MnRu5Ga4 in P4/mmm by PBEsol (remark: without LO-TO splitting) -> highest zone-center phonon 288 cm⁻¹
CdHgZn2Te4 in Pm, #6 by PBEsol -> bulk modulus 46 GPa
TiIn2AlO6 in R3, #146, -2% isotropic strain within the (0001) plane by LDA -> density of states within about 0.2 eV of the Fermi level 0.519 states/eV per atom, spin polarisation near the Fermi level 91.86 %, largest spin moment on one atom 0.703 μB
NbRuCoAl in Pmmm, #47 by r2SCAN -> lowest optical phonon at the zone centre (negative if imaginary) 156.8 cm⁻¹
SrPbSn2O6 in P4_2/mcm, #132 by PBEsol -> volume 13.4 Å³ per atom
Tl2MnSnTe4 in I-42m by HSEsol -> largest spin moment on one atom 4.476 μB
TaPt6Ge in P4/mmm, #123 by PBEsol -> formation energy -0.47 eV per atom
FeMnCo2Pd8 in P-31m, #162 by r2SCAN -> volume 14.2 Å³ per atom
AsH4Br in P4/nmm, on the lattice of PH4Br by r²SCAN+D3(BJ) (remark: doubtful) -> hole mass (harmonic mean over directions) 1.068 m_e
Na2UBr6 in Fm-3m by PET-OMat-S (machine-learned potential) -> volume 36.4 Å³ per atom; vs expt.: Na2UBr6 (P-3m1): volume 33.07 Å³/atom (diffraction)
Na3Ba3Sb2Bi in P-62m, #189 by BLYP -> volume 38.2 Å³ per atom
Ag3TeSe3Br in R3m, #160 by r2SCAN -> formation energy -0.21 eV per atom
YMn2C2 in I4/mmm, no spin by TASK -> density of states within about 0.4 eV of the Fermi level 0.830 states/eV per atom
Sr2NiTaO6 in Fm-3m, #225 by TASK -> density of states within about 0.2 eV of the Fermi level 0.135 states/eV per atom, spin polarisation near the Fermi level 99.81 %, largest spin moment on one atom 1.001 μB
Zr2WReS8 in Pmm2, #25, sheared by +1.5% between the [100] and [001] axes by HSE06 -> density of states within about 0.4 eV of the Fermi level 0.197 states/eV per atom
AlB2-type VB2 in P6/mmm, -2.4% biaxial strain in the (0001) plane, other dimensions held by PET-OMat-S (machine-learned potential) -> energy relative to the unstrained cell 22.84 meV/atom, mean in-plane stress, positive in tension -20.44 GPa